DFT results

| crystal | space group | system | functional | atomic volume [Å³/atom] | experiment |
|---|---|---|---|---|---|
| In4AlN2P3 | R3m | - | HSE06 hybrid DFT | 20 | - |
| V3InC2 | P63/mmc | - | r2SCAN meta-GGA | 12 | - |
| HfNbCr4 | F-43m | -1.5% biaxial strain in the (110) plane | r2SCAN meta-GGA | 14 | - |
| TaSn2Se4Te2 | C2/m | +1% biaxial strain in the (001) plane | r2SCAN+D3(BJ) | 28 | - |
| SrCaSi4 | P-3m1 | - | PET-OMat-S (machine-learned potential) | 22 | - |
| AlSc2Y2N5 | R3m | - | DFT (PBEsol) | 12 | - |
| YLa2Al | I-4m2 | - | DFT (PBEsol) | 28 | - |
| InSb | R-3m | - | SevenNet-0 (machine-learned potential) | 29 | InSb (F-43m): volume 33.85 Å³/atom (diffraction) |
| ordered Si0.5Ge0.125Sn0.375 | Pmm2 | +1.6% biaxial strain in the (010) plane | GFN1-xTB (tight binding) | 26 | - |
| Cu3AsS4 | P-43m | +0.8% biaxial strain in the (001) plane | r2SCAN meta-GGA | 18 | unstrained Cu3AsS4 (Pmn21): volume 18.27 Å³/atom (diffraction) |
| AuCaLa3 | Pm-3m | - | r2SCAN meta-GGA | 42 | - |
| rocksalt KF | - | -1.6% biaxial strain in the (111) plane | DFT (PBEsol) | 18 | unstrained KF (Fm-3m): volume 19.11 Å³/atom (diffraction) |
| Bi2ScNaO6 | R3 | - | MACE-MPA-0 (machine-learned potential) | 15 | - |
| Rb2Zn2OSe2 | C2/m | +1% uniaxial strain along [100] | PET-OMat-S+D3(BJ) (machine-learned potential) | 24 | - |
| ZrRaO3 | Pm-3m | - | r2SCAN+D3(BJ)-ATM | 15 | - |
| PtTa | Pmma | - | DFT-LDA | 16 | - |